LiAgIn2Te4 (I-4) / LDA / formation enthalpy -0.40 eV per atom
Co1 Pd1 Si4 (P4/mmm, #123) / PET-OMat-S (machine-learned potential) / formation enthalpy -0.35 eV per atom
PbLaFeTiO6 (F-43m) / r²SCAN / formation enthalpy -2.65 eV per atom
Hg2 Pb1 Se2 Te1 (Immm, #71) / PBE (remark: doubtful: it includes the strain energy of another functional's geometry) / formation enthalpy -0.15 eV per atom
Al1 As1 B3 N3 (P3m1, #156) / LDA / formation enthalpy -0.99 eV per atom
rutile GeO2 (P42/mnm, #136) / PBE (remark: doubtful: it includes the strain energy of another functional's geometry) / formation enthalpy -1.59 eV per atom; vs experimental value: formation enthalpy = -580.1 kJ/mol, or -2.004 eV/atom (298.15 K)
Al4 Mg1 O8 Zn1 (F-43m, #216) / PBE+D4 (remark: doubtful: it includes the strain energy of another functional's geometry) / formation enthalpy -2.93 eV per atom
Al2 Mn1 Ni1 (P4/mmm, #123) / PBE / formation enthalpy -0.48 eV per atom
B1 Co1 Pd1 (Ima2, #46) / BLYP / formation enthalpy 0.05 eV per atom
Ge3 N8 Si3 (Pm, #6) / rSCAN (remark: doubtful: it includes the strain energy of another functional's geometry) / formation enthalpy -0.75 eV per atom
Al1 P1 Pt2 Y1 (P4/nmm, #129) / r²SCAN / formation enthalpy -1.11 eV per atom
Ba2ZrPbO6 (P4/mmm) / SevenNet-l3i5 (machine-learned potential) / formation enthalpy -2.46 eV per atom
Pt3 Se5 Te3 Zr1 (P3m1, #156) / PET-OMAD-S (machine-learned potential) (remark: doubtful: it includes the strain energy of another functional's geometry) / formation enthalpy -0.60 eV per atom
Mo4 S5 Se1 Te2 (P3m1, #156) / LDA (remark: doubtful: it includes the strain energy of another functional's geometry) / formation enthalpy -0.79 eV per atom
monoclinic Cu2SnS3 / MACE-MPA-0 (machine-learned potential) / formation enthalpy -0.34 eV per atom; vs experimental value: formation enthalpy = -264 kJ/mol (from its formation enthalpy from sulphides)
In1 O3 Y1 (R3c, #161) / LDA (remark: doubtful: it includes the strain energy of another functional's geometry) / formation enthalpy -2.88 eV per atom